First-principles data

formula & symmetry & system & theory & remark & result & measured \\
\hline
GaNbO4 & F-43m & - & WC & - & computed energy band gap 5.1 eV & - \\
SnHgPbS$_3$ & P3m1, trigonal & - & DFT (r2SCAN) & - & formation enthalpy -0.4 eV atom⁻¹ & - \\
Sc$_3$LuO$_6$ & R3, rhombohedral & same cell size and shape as LaSc$_3$O$_6$ & DD-r2SCANH & - & computed energy band gap 6.9 eV & - \\
FeCoScGe$_2$ & I-4m2, tetragonal & - & hybrid DFT (HSE06) & - & lowest zone-centre optic mode frequency (negative when imaginary) 135.2 1/cm & - \\
TiGe & P21/m & - & DFT (r2SCAN) & - & computed energy band gap 0.0 eV & - \\
Al$_2$Ga$_4$PSb$_5$ & P3m1, trigonal & - & hybrid DFT (HSE06) & doubtful: it includes the strain energy of another functional's geometry & formation enthalpy -0.3 eV atom⁻¹ & - \\
ordered Mg$_{0.75}$Zn$_{0.25}$O & Cmmm, orthorhombic & pressurized to 2 GPa & PET-MAD-S 1.6 (machine-learned potential) & - & V/N 9 A^3/atom & - \\
ordered BiSBr$_{0.5}$I$_{0.5}$ & Pmm2, orthorhombic & - & MACE-MPA-0+D3(BJ) (machine-learned potential) & doubtful: it relaxed to a cell whose proportions differ from the given one's by over 8% & formation enthalpy -0.7 eV atom⁻¹ & - \\
δ-TaNO & - & - & MS0 & - & formation enthalpy -1.9 eV atom⁻¹ & - \\
RhKSe$_2$ & R3m, rhombohedral & +1.5% biaxial strain parallel to (0001) & DFT (PBEsol) & - & computed energy band gap 0.7 eV & - \\
CuSrSF & P4/nmm, tetragonal & - & DFT (r2SCAN) & - & computed lowest direct bandgap 2.059 eV & band gap = 3.1 eV \\
ScRbGeBr$_3$Cl$_3$ & P1, triclinic & - & DFT-LDA & - & orientationally averaged electronic relative permittivity ε$_r$,∞ 3.549; directionally averaged long-wavelength refractive index 1.884 & - \\
WZr$_4$HfN$_6$ & P3m1, trigonal & - & DFT-LDA & - & V/N 11 A^3/atom & - \\
Co$_3$HfSc$_2$ & P4/mmm, tetragonal & - & HSEsol & - & computed energy band gap 0.0 eV & - \\
BaPdAgGa & R3m & - & hybrid DFT (HSE06) & - & lowest zone-centre optic mode frequency (negative when imaginary) 51.99 1/cm & - \\
Al4P3As & P-4m2 & -1% biaxial strain in the (001) plane & DFT-LDA & - & computed lowest direct bandgap 1.400 eV & - \\
Hf$_2$Ge & I4/mcm, tetragonal & -3% biaxial strain parallel to (001) & DFT (PBEsol) & - & lowest zone-centre optic mode frequency (negative when imaginary) 93.85 1/cm & - \\
RhVNb$_2$ & P4/mmm, tetragonal & +1.5% biaxial strain parallel to (001) & hybrid DFT (HSE06) & - & V/N 16 A^3/atom & - \\
CrCaF$_6$ & R-3, rhombohedral & - & DFT (PBEsol) & - & formation enthalpy -3.0 eV atom⁻¹ & - \\
ordered Zr$_{0.75}$Ti$_{0.25}$Si & Pm, monoclinic & - & DFT (r2SCAN) & - & V/N 17 A^3/atom & - \\
VFeSb & P63/mmc & -3% uniaxial strain along [1-100] & hybrid DFT (HSE06) & doubtful & spin polarisation near the Fermi level 8.33 %; max. atomic spin moment m$_s$ 2.570 μ_B & - \\
GaInB$_3$N$_5$ & Cm, monoclinic & - & hybrid DFT (HSE06) & - & computed lowest direct bandgap 3.575 eV; m$_h$* (harmonic average over directions) 0.840 mₑ & - \\
Ta2Nb3TiC6 & P3m1 & - & DFT (PBEsol) & - & incompressibility 318 GPa & - \\
ordered Cd$_{0.25}$Hg$_{0.5}$Mg$_{0.25}$S & Cm, monoclinic & - & DFT (PBEsol) & - & conduction-band effective mass 0.09 mₑ & - \\